Calculated properties

* vacancy-ordered double perovskite Rb2PtBr6 in Fm-3m, on the lattice of Rb2SeBr6: MACE-MPA-0 (machine-learned potential) Voigt–Reuss–Hill shear modulus 6.23 GPa, aggregate Young's modulus Y (VRH) 15.84 GPa, c11 23.11 GPa, c12 5.77 GPa, c44 4.98 GPa, Voigt-Reuss-Hill Poisson ratio ν_VRH 0.271
* Pb2ZrHfO6 in Cm: SevenNet-l3i5 (machine-learned potential) Voigt–Reuss–Hill shear modulus 52.82 GPa, aggregate Young's modulus Y (VRH) 138.0 GPa, Voigt-Reuss-Hill Poisson ratio ν_VRH 0.306, longitudinal sound velocity vl (polycrystalline) 4.675 km/s, vt (polycrystal) 2.470 km/s, Debye temperature from elastic constants 333.6 K
* TiSiO4 (titanium orthosilicate) in F-43m: GGA-PBEsol Voigt–Reuss–Hill shear modulus 25.68 GPa, aggregate Young's modulus Y (VRH) 71.74 GPa, c11 138.5 GPa, c12 104.6 GPa, c44 33.90 GPa
* ordered NaCl0.5Br0.5 in R-3m: DFT-LDA Voigt–Reuss–Hill shear modulus 15.86 GPa, aggregate Young's modulus Y (VRH) 40.22 GPa, c11 48.94 GPa, c12 16.84 GPa, c13 21.21 GPa
* CdSnO3 (cadmium metastannate) in R32: SevenNet-l3i5 (machine-learned potential) Voigt–Reuss–Hill shear modulus 42.61 GPa, aggregate Young's modulus Y (VRH) 115.9 GPa, c11 213.7 GPa, c12 134.5 GPa, c13 91.61 GPa, c33 192.4 GPa
* rock-salt InN in Fm-3m: GGA-PBE Voigt–Reuss–Hill shear modulus 94.57 GPa, aggregate Young's modulus Y (VRH) 235.8 GPa, c11 249.0 GPa, c12 108.4 GPa, c44 115.3 GPa, Voigt-Reuss-Hill Poisson ratio ν_VRH 0.247
* PbB2SiO6 in R-3: MACE-MPA-0 (machine-learned potential) Voigt–Reuss–Hill shear modulus 65.72 GPa, aggregate Young's modulus Y (VRH) 171.0 GPa, c11 331.8 GPa, c12 83.66 GPa, c13 99.53 GPa, c33 147.6 GPa
* wurtzite CdS in P63mc: GGA-PBEsol Voigt–Reuss–Hill shear modulus 17.49 GPa, aggregate Young's modulus Y (VRH) 47.98 GPa, c11 86.93 GPa, c12 53.30 GPa, c13 45.84 GPa [lab value: shear modulus 15 GPa (hexagonal, polycrystal, 293 K), Young's modulus 45 GPa, C11 90.7 GPa, C12 53.2 GPa, C13 51 GPa]